Simulation summary

B2 PdMn in Pm-3m, #221 was studied in PBEsol (remark: not the ground state), where its volume per atom equals 14.5 Å^3/atom. Measurements on it find a volume of 15.63 Å³/atom (diffraction).
Within PBE, Ca2Cd3As3 in P4mm (remark: doubtful) is found to have a density of states N(E) averaged over approximately E_F ± 0.2 eV of 0.353 states/eV per atom.
W2S3Se in Cm, #8 (-1.5% [010] uniaxial strain, lateral dimensions fixed) was studied in PBE+D3(BJ), where its average nearest-neighbor distance equals 2.421 Å, its shortest center-to-vertex distance in the Se coordination polyhedron equals 2.523 Å and its longest Se bond length in the first coordination shell equals 2.539 Å.
MgLi in R-3m, #166 (fixed MgAg cell) was studied in PBEsol, where its average nearest-neighbor distance equals 2.883 Å and its ⟨d⟩ from the Li site to its 12 NNs equals 2.947 Å.
FeNi in Pm-3m, #221 was studied in PBEsol, where its volume per atom equals 11.1 Å^3/atom. In the lab, FeNi (P4/mmm) shows a volume of 11.49 Å³/atom (diffraction).
Within PBE, GeSi2N4 in Cc, #9 ((010) biaxial strain, ε = +0.5%) is found to have an energy relative to the unstrained structure of 0.642 meV/atom and a ⟨σ_∥⟩ (tension positive) of 2.436 GPa.
Within LDA, rock salt PbTe is found to have a volume per atom of 32.2 Å^3/atom. In the lab, PbTe (Fm-3m) shows a volume of 33.90 Å³/atom (diffraction).
Zr10AlGaSb6 in P-31m, #162 was studied in r2SCAN, where its volume per atom equals 21.2 Å^3/atom.
Within Stillinger-Weber (force field), a two-dimensional structure of MoSSe (remark: without LO-TO splitting) is found to have a highest-frequency Γ mode without LO–TO splitting of 490 cm^-1.
Mn2GaAlSn2 in P4mm, #99 (↑↓↑↓ spin stacking of (001) planes) was studied in LAK, where its net magnetic moment μ equals 0.00 Bohr magnetons per atom.
Within HSE06, a two-dimensional structure of C (-0.5% in-plane uniaxial strain perpendicular to the shortest lattice vector) is found to have a calculated band gap of 0.00 eV.
Within LDA, Co2Pd in P-3m1, #164 ((0001) biaxial strain, ε = -1.5%) is found to have a net magnetic moment μ of 1.19 Bohr magnetons per atom.
Within WC, Sc2YN3 in I4/mmm is found to have a density of states N(E) averaged over approximately E_F ± 0.2 eV of 0.028 states/eV per atom.
SnSiO4 in Cc, #9 (under uniaxial strain of -0.5% in the [100] direction) was studied in PBE (remark: doubtful), where its directional harmonic mean hole mass ⟨1/m_h*⟩⁻¹ equals 5.657 m₀.
Ag3CdNiSe4 in P-43m (spins ferromagnetic) was studied in RPBE, where its density of states N(E) averaged over approximately E_F ± 0.4 eV equals 0.762 states/eV per atom, its DOS spin polarization near E_F equals -24.47 % and its largest local magnetic moment (spin contribution) equals 0.980 μB.
CoCuAl2 in P4/mmm, #123 was studied in PBE, where its unit-cell parameter a equals 2.893 Å, its lattice parameter c equals 5.974 Å, its D_calc equals 5.860 g/cc, its average nearest-neighbor distance equals 2.505 Å, its shortest center-to-vertex distance in the Al coordination polyhedron equals 2.476 Å and its longest Al bond length in the first coordination shell equals 3.183 Å.